Computed values

DD-r2SCANH with spin-orbit coupling gives Ca2ThF6 [P6_3/mmc] a theoretical band gap of 2.67 eV.
DFT-HSE06 predicts that FeAlN2 [Pna2_1] has a theoretical band gap of 3.26 eV.
DFT-HSE06 gives polycarbon monofluoride (CF) [P-3m1] a theoretical band gap of 4.69 eV. Experimentally, CF (fluorographene) has an optical gap of 3.1 eV (fluorinated graphene paper, approximate, optical transmission).
DFT-HSE06 predicts that SrCa3Cu4N4 [Imm2] has a theoretical band gap of 0.67 eV.
DFT-HSE06 gives La3CuSiS7 [P6_3] a theoretical band gap of 2.68 eV.
DFT-HSE06 gives half-Heusler HfIrAs a theoretical band gap of 0.18 eV.
DFT-PBEsol gives CuZr2N2S2 [P2/m] a theoretical band gap of 0.00 eV.
r2SCAN+U gives Cu3Ge2Ta2O12 [Pn-3] a theoretical band gap of 2.35 eV.
DFT-HSE06 predicts that GeNb2O6 [Cc] has a theoretical band gap of 2.72 eV.
DFT-r2SCAN predicts that YZr5GeN2Te [Pmmn] has a theoretical band gap of 0.00 eV.
HSE06 with spin-orbit coupling predicts that LiMgGaP2 [Fdd2] has a theoretical band gap of 2.05 eV.
r2SCAN+rVV10 predicts that Gd8O11(O2) [P2/m] has a theoretical band gap of 3.62 eV.
DFT-HSE06 predicts that K3VSe4 [Pnma] has a theoretical band gap of 2.07 eV.
DFT-r2SCAN gives KC3ON4H [P2_1/c] a theoretical band gap of 2.83 eV.
HSEsol predicts that K40Cu7SbO16Se8 [Fmm2] has a theoretical band gap of 1.63 eV.
HSE06+D3 predicts that Cd2O(OH)F [R-3m] has a theoretical band gap of 2.41 eV.
DFT-HSE06 gives Sr5Ce2O8 [Cmcm] a theoretical band gap of 2.29 eV.
DFT-r2SCAN gives CdZn3O4 [Pmn2_1] a theoretical band gap of 0.78 eV. Experimentally, CdZn3O4 (alloy, P63mc) has a band gap of 2.46 eV (film, near-band-edge luminescence).
DFT-HSE06 predicts that Sr2Ca2Ge2S3 [R-3m] has a theoretical band gap of 0.88 eV.
DFT-r2SCAN predicts that Na4Pd2Pt2InGa [P2/m] has a theoretical band gap of 0.00 eV.
DFT-PBEsol gives Hf2GaC [P6_3/mmc] a theoretical band gap of 0.00 eV.
r2SCANh predicts that Ca15Zn4BeO20 [P1] has a theoretical band gap of 4.46 eV.
DFT-r2SCAN gives Ba4Sb3O10 [Cm] a theoretical band gap of 1.11 eV.
HSE06 with spin-orbit coupling predicts that Cd4TeSe3 [P-43m] has a theoretical band gap of 1.21 eV.
DFT-PBEsol gives CeMo6Se6S2 [R-3] a theoretical band gap of 0.15 eV.
DFT-r2SCAN gives Ca15Eu(O2)16 [C2] a theoretical band gap of 0.15 eV.
DFT-r2SCAN predicts that CsNb3Sn5 [P6/mmm] has a theoretical band gap of 0.00 eV.
DD-r2SCANH with spin-orbit coupling gives LiCa3YMg3S8 [R-3m] a theoretical band gap of 4.09 eV.
DFT-HSE06 gives KGaSe2 [C2/c] a theoretical band gap of 2.88 eV.
r2SCAN+rVV10 predicts that BaSc15Te16 [P-3m1] has a theoretical band gap of 0.00 eV.
r2SCAN+rVV10 predicts that Bi2Mg8Te5 [P3m1] has a theoretical band gap of 1.28 eV.
DFT-HSE06 gives BaTiTeO6 [Pnma] a theoretical band gap of 3.46 eV.